Simulation summary

* Sr2HfTiO6 (space group Amm2): r2SCAN lattice constant a 7.951 Å, lattice constant b 5.724 Å, lattice constant c 5.768 Å, density 6.295 g/cm³, mean distance to the nearest neighbour 2.078 Å, longest distance from Ti to its first shell of neighbours 1.921 Å
* trigonal PtCu (space group #156): r2SCAN lattice constant a 2.706 Å, lattice constant c 12.92 Å, density 15.72 g/cm³, mean distance to the nearest neighbour 2.589 Å, shortest distance from Pt to another atom 2.629 Å; vs lab value: PtCu (hongshiite, R-3m): density 15.75 g/cm³
* GaAl2N3 (space group P3m1), +1% biaxial strain in the (0001) plane: PBEsol lattice constant a 3.167 Å, lattice constant c 15.08 Å, density 4.200 g/cm³, mean distance to the nearest neighbour 1.912 Å, shortest distance from Al to its first shell of neighbours 1.902 Å, longest distance from Al to its first shell of neighbours 1.915 Å
* In6TeS2Se3, two-dimensional crystal: PBE lattice constant a 7.054 Å, mean distance to the nearest neighbour 2.647 Å, height between the outermost atoms 5.636 Å
* orthorhombic Ge2Si (space group #44), at 2 GPa: PBEsol lattice constant a 3.921 Å, lattice constant b 11.74 Å, lattice constant c 5.527 Å, density 4.525 g/cm³, mean distance to the nearest neighbour 2.386 Å, shortest distance from Ge to its first shell of neighbours 2.378 Å
* orthorhombic FeCo2Pt (space group #25), +1.6% uniaxial strain along [010]: PBEsol lattice constant a 2.612 Å, lattice constant b 4.205 Å, lattice constant c 4.382 Å, density 12.73 g/cm³, mean distance to the nearest neighbour 2.507 Å, shortest distance from Fe to its first shell of neighbours 2.474 Å
* hexagonal Zr9Cr4Si (space group #194): PBE lattice constant a 8.558 Å, lattice constant c 8.501 Å
* 8H-zinc monosulfide, -2% biaxial strain in the (0001) plane: PBE lattice constant a 3.769 Å, lattice constant c 25.45 Å, density 4.134 g/cm³, mean distance to the nearest neighbour 2.330 Å, shortest distance from Zn to its first shell of neighbours 2.330 Å, longest distance from Zn to its first shell of neighbours 2.351 Å; vs lab value: unstrained ZnS (8H, P63mc): a = 3.82, c = 24.96 Å; unstrained ZnS (phase not stated): density 4 g/cm³ (pigment)
* hexagonal mercury(II) sulfide (space group #186), started as P63mc (form 1): r2SCAN lattice constant a 4.200 Å, lattice constant c 34.29 Å, density 7.377 g/cm³, mean distance to the nearest neighbour 2.571 Å, shortest distance from Hg to another atom 2.571 Å; vs lab value: HgS (phase not stated): density 8.1 g/cm³
* monoclinic Y6TaNbO14 (space group #12), +0.75% biaxial strain in the (010) plane: PBE lattice constant a 10.62 Å, lattice constant b 7.402 Å, lattice constant c 7.565 Å, density 5.761 g/cm³, mean distance to the nearest neighbour 2.104 Å, shortest distance from Y to its first shell of neighbours 2.199 Å
* Ti2V2Mn2FeCo (space group P4mm), -1% uniaxial strain along [001]: PBEsol lattice constant a 4.082 Å, lattice constant c 5.710 Å, density 7.371 g/cm³, mean distance to the nearest neighbour 2.467 Å, shortest distance from Co to its first shell of neighbours 2.491 Å, longest distance from Co to its first shell of neighbours 2.954 Å
* FeCo4 (space group I4/mmm): PBEsol lattice constant a 2.452 Å, lattice constant c 17.54 Å, density 9.182 g/cm³, mean distance to the nearest neighbour 2.425 Å, shortest distance from Co to its first shell of neighbours 2.419 Å, longest distance from Co to its first shell of neighbours 2.511 Å
* tetragonal cadmium iron oxide (space group #141): r2SCAN lattice constant a 6.123 Å, lattice constant c 8.834 Å, density 5.778 g/cm³, mean distance to the nearest neighbour 2.049 Å, shortest distance from O to its first shell of neighbours 2.031 Å, longest distance from O to its first shell of neighbours 2.157 Å; vs lab value: CdFe2O4 (spinel, Fd-3m): density 5.76 g/cm³ (X-ray density)
* tetragonal Ge5STe4 (space group #139), at 1.5 GPa: PBE lattice constant a 4.151 Å, lattice constant c 29.20 Å, density 5.978 g/cm³, mean distance to the nearest neighbour 2.831 Å, mean distance from the Ge site to its 6 nearest neighbours 2.934 Å
* anatase (titanium(IV) oxide), -2.4% uniaxial strain along [001]: PBEsol lattice constant a 3.799 Å, lattice constant c 9.323 Å, density 3.943 g/cm³, mean distance to the nearest neighbour 1.934 Å, shortest distance from O to its first shell of neighbours 1.934 Å, longest distance from O to its first shell of neighbours 1.965 Å; vs lab value: unstrained TiO2 (anatase, I41/amd): a = 3.78, c = 9.51 Å (single crystal), density 3.84 g/cm³ (theoretical density)
* tetragonal CdZnO2 (space group #115), at 4 GPa: PBEsol lattice constant a 3.317 Å, lattice constant c 4.879 Å, density 6.489 g/cm³, mean distance to the nearest neighbour 2.013 Å, mean distance from the Cd site to its 4 nearest neighbours 2.165 Å
* Sc2InGaO6 (space group P-3m1), -0.8% biaxial strain in the (0001) plane: PBEsol lattice constant a 3.333 Å, lattice constant c 12.44 Å, density 5.137 g/cm³, mean distance to the nearest neighbour 2.051 Å, shortest distance from O to its first shell of neighbours 1.925 Å, longest distance from O to its first shell of neighbours 2.203 Å
* monoclinic EuNiIn4 (space group #11): PBE+U lattice constant a 4.560 Å, lattice constant b 7.246 Å, lattice constant c 8.901 Å, β of the conventional cell 104.6 °
* monoclinic WAsI (space group #6), -3% biaxial strain in the (001) plane: r²SCAN+D3(BJ) lattice constant a 6.054 Å, lattice constant b 3.326 Å, lattice constant c 13.38 Å, density 9.505 g/cm³, mean distance to the nearest neighbour 2.629 Å, shortest distance from I to its first shell of neighbours 2.713 Å
* orthorhombic CoNi3Si8 (space group #47): PBE lattice constant a 3.829 Å, lattice constant b 5.401 Å, lattice constant c 7.655 Å, density 4.822 g/cm³, mean distance to the nearest neighbour 2.327 Å, shortest distance from Si to its first shell of neighbours 2.315 Å
* hexagonal Tb3FeGaS7 (space group #173): PBE lattice constant a 9.646 Å, lattice constant c 6.149 Å; vs lab value: a = 9.641, c = 6.102 Å (173 K, X-ray diffraction)
* rhombohedral GaAlB2N4 (space group #160): PBEsol lattice constant a 2.865 Å, lattice constant c 28.22 Å, density 4.330 g/cm³, mean distance to the nearest neighbour 1.658 Å
* monoclinic FeZrVO6 (space group #12): PBE+U lattice constant a 17.32 Å, lattice constant b 3.379 Å, lattice constant c 10.11 Å, β of the conventional cell 108.7 °
* trigonal K3NaSe2O8, +3% uniaxial strain along [1-100]: r2SCAN lattice constant a 5.958 Å, lattice constant c 7.456 Å, density 3.150 g/cm³, mean distance to the nearest neighbour 1.914 Å, shortest distance from Na to its first shell of neighbours 2.345 Å, longest distance from Na to its first shell of neighbours 2.432 Å; vs lab value: unstrained K3NaSe2O8 (P-3m1): a = 5.906, c = 7.552 Å (diffraction)
* AgNi (space group P4/mmm), +1.2% uniaxial strain along [001]: PBEsol lattice constant a 2.682 Å, lattice constant c 3.746 Å, density 10.26 g/cm³, mean distance to the nearest neighbour 2.665 Å, shortest distance from Ni to its first shell of neighbours 2.665 Å, longest distance from Ni to its first shell of neighbours 2.682 Å
* monoclinic Sc3AlN4 (space group #11): r2SCAN lattice constant a 5.402 Å, lattice constant b 3.113 Å, lattice constant c 10.32 Å, density 4.232 g/cm³, mean distance to the nearest neighbour 2.170 Å, β of the conventional cell 99.69 °
* zinc-blende ZnO: PBE lattice constant a 4.619 Å, density 5.484 g/cm³, mean distance to the nearest neighbour 2.000 Å; vs lab value: a = 4.463 Å (zinc blende); ZnO (P63mc): density 5.61 g/cm³ (theoretical density)
* orthorhombic Pd2GeSi (space group #31), +1% uniaxial strain along [010]: PBE lattice constant a 3.447 Å, lattice constant b 5.875 Å, lattice constant c 6.265 Å, density 8.208 g/cm³, mean distance to the nearest neighbour 2.502 Å, shortest distance from Si to its first shell of neighbours 2.457 Å
* monoclinic Ga4Al2P5As (space group #8), +2% biaxial strain in the (001) plane: PBEsol lattice constant a 14.68 Å, lattice constant b 3.945 Å, lattice constant c 9.111 Å, density 3.687 g/cm³, mean distance to the nearest neighbour 2.375 Å, shortest distance from Al to its first shell of neighbours 2.372 Å
* AuGaOTe (space group R3m), at 2 GPa: LDA lattice constant a 3.040 Å, lattice constant c 25.80 Å, density 9.899 g/cm³, mean distance to the nearest neighbour 2.457 Å, mean distance from the Au site to its 12 nearest neighbours 3.142 Å
* famatinite Cu3SbS4 (space group #121), +1.5% biaxial strain in the (001) plane: r2SCAN lattice constant a 5.452 Å, lattice constant c 10.53 Å, density 4.675 g/cm³, mean distance to the nearest neighbour 2.316 Å, shortest distance from S to its first shell of neighbours 2.295 Å, longest distance from S to its first shell of neighbours 2.447 Å; vs lab value: unstrained Cu3SbS4 (famatinite, I-42m): density 4.635 g/cm³ (300 K); unstrained Cu3SbS4 (tetragonal famatinite, I-42m): a = 5.384, c = 10.762 Å (ceramic, 300 K, powder XRD)
* orthorhombic Ta2NbGe6 (space group #21), +3% biaxial strain in the (010) plane: PBEsol lattice constant a 5.085 Å, lattice constant b 8.439 Å, lattice constant c 6.955 Å, density 9.910 g/cm³, mean distance to the nearest neighbour 2.721 Å, shortest distance from Ta to its first shell of neighbours 2.731 Å